Computed values

1. ordered Sn0.25Ge0.75Se0.5Te0.5 (R3m), uniaxially strained by -1.5% along [1-100]: DFT-HSE06 calculated smallest valence-to-conduction band gap at the same k-point 0.729 eV
2. ordered HfS0.4Se1.6 (C2/m): r2SCAN+rVV10 formation energy from the elements -1.62 eV per atom
3. ordered Sn0.5Si0.5As (I-42d): MS1 DOS near EF (about ±0.2 eV) 0.085 states/eV per atom
4. ordered Si3.5Ge0.5C3 (R3m), at 2 GPa: r2SCAN+rVV10 (remark: doubtful: the average over energy may be far from the value at the Fermi level itself, and can even change the other way) DOS near EF (about ±0.4 eV) 0.110 states/eV per atom
5. rutile SnO2 (P42/mnm), on the lattice of ZrO2: MS2 calculated smallest valence-to-conduction band gap at the same k-point 0.787 eV [expt.: unstrained SnO2 (rutile, P42/mnm): band gap = 3.6 eV (direct, low temperature)]
6. FeMnO3 (P2_1/m), at 8 GPa: MACE-MPA-0 (machine-learned potential) V/N 10.4 Å^3/atom
7. Ag4Ge (P4/nbm): DFT-r2SCAN formation energy from the elements 0.18 eV per atom
8. FeGa2Al6 (P-62m), spins 120° spiral: DFT-PBEsol calculated electronic band gap 0.00 eV
9. MnCu5As (P4/mmm), at 10 GPa: DFT-r2SCAN cell parameter a 3.645 Å, lattice constant c 6.714 Å, ρ_calc 8.332 g cm⁻³, average distance from each atom to its closest neighbor 2.448 Å, minimum first-shell distance around As 2.407 Å, longest As bond length in the first coordination shell 2.407 Å
10. C4H7BrINS2 (Cc): r2SCAN+D3(BJ) (remark: without LO-TO splitting) highest optical phonon frequency at Γ 3169 cm^-1
11. PbSnTeSe (Pmm2), -1.5% uniaxial strain along [100]: PET-OMAD-S (machine-learned potential) V/N 30.1 Å^3/atom
12. Sr3CuPtO6 (C2/c): DFT (LDA) net magnetization 0.00 Bohr magnetons per atom
13. V2MoZrN4 (P-6m2): RPA@r2SCAN formation energy from the elements -0.93 eV per atom
14. Ga5Al3Se7S (P3m1): rev-vdW-DF2 hole effective mass mh* harmonically averaged over directions 0.343 mₑ
15. Y3Tl (Pm-3m), +0.75% biaxial strain parallel to (111): SevenNet-0 (machine-learned potential) (remark: without LO-TO splitting) highest optical phonon frequency at Γ 125 cm^-1
16. AuCl3 (P2_1/c): r2SCAN+D3(BJ) cell parameter a 6.457 Å, lattice parameter b 10.98 Å, lattice constant c 6.326 Å, ρ_calc 4.865 g cm⁻³, average distance from each atom to its closest neighbor 2.283 Å, lattice angle β of the conventional cell 112.5 deg [expt.: a = 6.57, b = 11.04, c = 6.44 Å (X-ray cell quoted from Acta Cryst. 11, on the paper's own axes), density = 4.67 g/cm³]
17. Zr4TaC5 (I4/m): PET-OMAD-S (machine-learned potential) V/N 12.3 Å^3/atom
18. Sr3MgZr4O12 (P-42m): SevenNet-l3i5 (machine-learned potential) lowest ω_opt(Γ) (< 0 if imaginary) -171.9 cm^-1
19. CaIn2Bi (P4/mmm): HLE17 DOS near EF (about ±0.2 eV) 0.422 states/eV per atom
20. Mg5Cd (Amm2), on the lattice of Mg5In: WC calculated electronic band gap 0.00 eV
21. Ca2AsI (P3m1): GW (G0W0 from PBE) calculated smallest valence-to-conduction band gap at the same k-point 3.039 eV
22. BaZnCd6 (P4/mmm): DFT-r2SCAN V/N 25.7 Å^3/atom
23. AgCuZnSnTe4 (Aem2): PET-OMAD-S (machine-learned potential) modulus of rigidity (Hill average) 14.94 GPa, isotropic Young's modulus in the Voigt–Reuss–Hill (VRH) scheme 40.50 GPa, maximum zone-centre vibrational frequency of the computational cell 191.5 cm^-1, total-energy difference E − E(ordered I-4) 19.40 meV atom⁻¹, Poisson's ratio from the Hill-averaged bulk and shear moduli 0.355, longitudinal sound velocity vl (polycrystalline) 3.318 km s⁻¹
24. Na2Se5 (C2/m): GW (G0W0 from HSE06) strong-absorption edge at α = 10 × 10⁴ cm⁻¹ 2.220 eV, reflectivity R(λ = 589 nm) 34.72 %, optical constant n at 589 nm 3.844, k (589 nm) 0.295, optical constant n at 193 nm 1.488, k (193 nm) 1.524